## Po2 Se1 Sr3 in P-3m1
hybrid DFT (HSE06) results
calculated Eg: 2.16 eV

## VCrPt2 in P4/mmm
DFT (r2SCAN) results
calculated Eg: 0.00 eV

## Ba1 Se3 in Pc
hybrid DFT (HSE06) results
calculated Eg: 1.51 eV
experiment: Ba1 Se3 (P-421m): band gap = 1.6 eV (powder, optical absorption edge)

## Al1 Ir1 Li1 Ta1 in F-43m
DFT (r2SCAN) results
calculated Eg: 0.67 eV

## B4 Co4 Tb1 in P4₂/nmc
DFT (r2SCAN) results
remark: 4f levels left out
calculated Eg: 0.00 eV

## Ca1 Hf1 Sb2 in R3m
r²SCAN+rVV10 results
calculated Eg: 0.00 eV

## Ag1 Ir2 O6 in P-31m
hybrid DFT (HSE06) results
calculated Eg: 0.00 eV

## Bi2 Mn1 Ni1 O6 in C2/c
hybrid DFT (HSE06) results
calculated Eg: 2.19 eV

## Ag1 Au1 F3 in P2₁/c
hybrid DFT (HSE06) results
calculated Eg: 2.07 eV

## Ac1 O6 Pd1 Ta1 in P-31c
hybrid DFT (HSE06) results
calculated Eg: 3.48 eV

## Nb5Sn in Cmmm
DFT (r2SCAN) results
calculated Eg: 0.00 eV

## Ba4 O18 Sb3 Sr2 Y3 in P1
hybrid DFT (HSE06) results
calculated Eg: 5.69 eV

## F1 Ge1 La1 Ru1 in P4/nmm
hybrid DFT (HSE06) results
calculated Eg: 0.00 eV

## double perovskite Ca2FeWO6 in P21/c
hybrid DFT (HSE06) results
calculated Eg: 2.15 eV

## Ni6 Si1 Te2 in I4mm
hybrid DFT (HSE06) results
calculated Eg: 0.00 eV

## Bi1 Cs1 Se3 Zn1 in P2₁/m
r²SCAN+rVV10 results
calculated Eg: 1.95 eV